Simulation summary

AuGaCl₄ (space group I-4) | r2SCAN | theoretical minimum vertical band gap: 2.653 eV
Ti₂HfS₄Se₂ (space group Cm), under an applied pressure of 2 GPa | HSE06+D3(BJ) | theoretical minimum vertical band gap: 0.837 eV
BaSnHf₂O₆ (space group Pmm2) | vdW-DF-cx | theoretical minimum vertical band gap: 3.219 eV
Ta₃SBr₇ (space group Cm) | rev-vdW-DF2 | theoretical minimum vertical band gap: 0.775 eV
InSc₃N₄ (space group R3m), (0001) plane strained biaxially by +3.6%, remaining dimensions unchanged | GW (G0W0 from r²SCAN) | theoretical minimum vertical band gap: 2.379 eV
La₂YIn₃S₆ (space group C2/m), (010)-plane biaxial strain: +1.5% | HSE06 | theoretical minimum vertical band gap: 2.329 eV | orientationally averaged effective hole mass (harmonic average): 0.345 m₀ | total energy per atom referenced to zero strain: 2.973 meV atom⁻¹ | average in-plane stress (tensile positive): 1.203 GPa
ZnCd₃S₄ (space group I-42m) | CAM-B3LYP | theoretical minimum vertical band gap: 4.895 eV
MgTlO₆I (space group P312) | WC (remark: doubtful: the gap is so narrow that the bands may be crossed or inverted) | theoretical minimum vertical band gap: 0.295 eV
stannite-type Cu₂HgSiTe₄, uniaxial strain ε = +2% along [100] | HSE06 | theoretical minimum vertical band gap: 0.780 eV | total energy per atom referenced to zero strain: 1.502 meV atom⁻¹ | uniaxial tensile stress (negative in compression): 0.593 GPa
SnBr2I2 (space group C2/c), at 2 GPa | r²SCAN0 | theoretical minimum vertical band gap: 3.733 eV
C₂H₆Cd (space group P2₁/c), under an applied pressure of 2 GPa | SCAN0 | theoretical minimum vertical band gap: 5.864 eV
CuInC₄N₄ (space group P-43m) | RS-DDH | theoretical minimum vertical band gap: 6.414 eV
CsBe₄As₃ (space group P4/mmm), uniaxial strain ε = -1.5% along [001] | B3PW91 | theoretical minimum vertical band gap: 1.787 eV
Pb₃CdSSe₃ (space group Imm2), uniaxial strain ε = +1% along [100] | PBEsol | theoretical minimum vertical band gap: 1.060 eV
PbTiO₃ (space group Amm2) | HSE06 | theoretical minimum vertical band gap: 3.588 eV
Ga₄TiO₈ (space group C2/m) | vdW-DF2 | theoretical minimum vertical band gap: 2.466 eV
CsAsH₄ (space group C2) | PBEsol | theoretical minimum vertical band gap: 2.355 eV
CsCN₅O₂ (space group Cc) | HSE03 | theoretical minimum vertical band gap: 4.194 eV
wurtzstannite Cu₂HgGeS₄, under an applied pressure of 12 GPa | r2SCAN | theoretical minimum vertical band gap: 0.803 eV; vs measured: Cu2HgGeS4 (high-temperature orthorhombic, Pmn21) at ambient pressure: band gap 1.6 eV
SrCaRuH₆ (space group F-43m) | revPBE0 | theoretical minimum vertical band gap: 4.604 eV
cubic SrHfO3 (space group Pm-3m) | HSE06 | theoretical minimum vertical band gap: 5.683 eV; vs measured: SrHfO3 (Pnma): band gap 6.1 eV (film, spectroscopic ellipsometry)
La₂PbHfO₆ (space group R3), using the La₂PbTiO₆ cell parameters | r²SCANh | theoretical minimum vertical band gap: 4.311 eV | median optical transition energy E_med: 8.686 eV
delta-K₃AlF₆, optimized from an Immm cell | evGW0@r²SCAN (remark: doubtful: differences from other cells or methods may come from unequal k-meshes, smearings or other settings) | theoretical minimum vertical band gap: 11.10 eV
monoclinic Cs₂CdI₄ (space group P2₁/m) | RS-DDH | theoretical minimum vertical band gap: 4.798 eV
GaAl₂Bi₃ (space group P3m1) | MGGAC | theoretical minimum vertical band gap: 0.301 eV
InSeO₃H (space group P-1), using the InSeO₃F cell parameters | r2SCAN | theoretical minimum vertical band gap: 3.040 eV
C₇H₈P₂O₂ (space group P-1) | DSH | theoretical minimum vertical band gap: 2.498 eV
Lu₃CuGeS₇ (space group P6₃), under an applied pressure of 2.5 GPa | HSE06 | theoretical minimum vertical band gap: 2.817 eV
Ba₃SSe₂ (space group P-3m1), (11-20)-plane biaxial strain: +2% | HSE06 | theoretical minimum vertical band gap: 3.080 eV | total energy per atom referenced to zero strain: 6.261 meV atom⁻¹ | average in-plane stress (tensile positive): 1.437 GPa
ScSiO (space group R-3m), using the YSiO cell parameters | HSE06 | theoretical minimum vertical band gap: 1.291 eV | orientationally averaged effective hole mass (harmonic average): 0.715 m₀ | median optical transition energy E_med: 3.703 eV
IF5 (space group Cmc21) | evGW0@PBEsol | theoretical minimum vertical band gap: 9.417 eV
GaB₃N₂P₂, 2D sheet, uniaxial strain εyy = +2%, y in-plane and ⊥ shortest lattice vector | GW (G0W0 from r²SCAN) | theoretical minimum vertical band gap: 3.780 eV